DFT results

## hexagonal ordered Ta0.5Nb0.5N (P-6m2), P-6m2 configuration, 62% heteroatomic pairs
PBE results
mass density: 11.46 g cm⁻³
mean NN distance: 2.235 Å
a-axis lattice constant: 5.912 Å
c-axis length: 5.782 Å

## CuAu-I-type MnNi, at 6 GPa
PBE results
remark: doubtful: the run may have ended in a false, metastable or unconverged electronic or spin state
a-axis lattice constant: 2.505 Å
c-axis length: 3.579 Å
mass density: 8.405 g cm⁻³
mean NN distance: 2.505 Å
minimum first-shell distance around Mn: 2.505 Å
longest Mn–neighbour distance in the first coordination sphere: 2.518 Å
experimental value: MnNi (L1_0, P4/mmm) at ambient pressure: a = 2.6, c = 3.55 Å (small primitive tetragonal cell)

## hexagonal Hf5N6Zr (P-62m), +2.25% axial strain in the [0001] direction
WC results
average DOS within approximately ±0.4 eV of the Fermi level: 0.293 states/eV per atom

## Hf2S10Ti2Zr, atomically thin sheet
PBEsol results
hole eff. mass (directional harmonic avg.): 0.194 m_0

## tetragonal BiNbO6Sr2 (P4/mmm)
MACE-MPA-0 (machine-learned potential) results
lowest zone-center optical phonon frequency (negative if imaginary): -174.6 cm⁻¹

## monoclinic BiO4Sb (P2_1/c), (001)-plane biaxial strain: -1.5%
PBE+D3(BJ) results
computed energy gap: 1.42 eV

## ZnO, sheet
HSE03 results
electron affinity: 3.12 eV

## cubic Fe2InTm (Fm-3m)
PBE results
average DOS within approximately ±0.2 eV of the Fermi level: 2.220 states/eV per atom
mean magnitude of the group velocity on the Fermi surface: 1.519 10⁵ m/s
DOS spin polarization near EF: -74.65 %
largest local magnetic moment (spin contribution): 2.257 μ_B

## rhombohedral BiNaS2 (R-3m), +1% axial strain in the [11-20] direction
HSE03 results
computed direct gap Eg,dir: 2.097 eV
experimental value: BiNaS2 (alloy, Fm-3m): band gap 1.4 eV (nanostructure, optical absorption)

## zinc-blende CdSe, at 6 GPa
PBEsol results
remark: without LO-TO splitting
highest optical phonon frequency at Γ: 196 cm⁻¹
experimental value: CdSe (zincblende, F-43m) at ambient pressure: zone-centre TO phonon 169 cm⁻¹ (300 K)

## tetragonal CaCuSe2 (P4/mmm)
MACE-MPA-0 (machine-learned potential) results
formation enthalpy: -0.92 eV per atom

## CsLiCu2Br6 (I-4m2), at 1.5 GPa
r2SCAN results
cell volume per atom: 26.8 Å^3/atom